Formula	Space group	System	Functional	Remark	Result	observed
MgLu	Pm$\bar{3}$m	in the unit cell of MgY	CHGNet 0.3.0 (machine-learned potential)	-	G$_{VRH}$ 8.76 GPa; modulus of elasticity (Hill average) 24.52 GPa; elastic stiffness constant C$_{11}$ 43.63 GPa; elastic stiffness constant C$_{12}$ 39.01 GPa; elastic stiffness constant C$_{44}$ 19.50 GPa; ν$_{H}$ 0.399	-
CaAs$_{2}$O$_{6}$	P$\bar{3}$1m	-	DFT-r2SCAN	-	G$_{VRH}$ 74.90 GPa; modulus of elasticity (Hill average) 189.6 GPa; elastic stiffness constant C$_{11}$ 332.7 GPa; elastic stiffness constant C$_{12}$ 127.1 GPa; elastic stiffness constant C$_{13}$ 59.61 GPa	-
SC16 GaAs	Pa$\bar{3}$	-	PET-OMat-S (machine-learned potential)	-	G$_{VRH}$ 36.16 GPa; modulus of elasticity (Hill average) 89.30 GPa; elastic stiffness constant C$_{11}$ 105.5 GPa; elastic stiffness constant C$_{12}$ 31.46 GPa; elastic stiffness constant C$_{44}$ 35.58 GPa; ν$_{H}$ 0.235	GaAs (F-43m): shear modulus 46.6 GPa, Young's modulus 119 GPa (single crystal), Poisson's ratio 0.23
Li$_{3}$Fe$_{3}$PtO$_{8}$	R$\bar{3}$m	-	PET-OMat-S (machine-learned potential)	not the ground state	G$_{VRH}$ 47.27 GPa; modulus of elasticity (Hill average) 122.6 GPa; elastic stiffness constant C$_{11}$ 246.2 GPa; elastic stiffness constant C$_{12}$ 80.13 GPa; elastic stiffness constant C$_{13}$ 41.22 GPa; elastic stiffness constant C$_{33}$ 138.3 GPa	-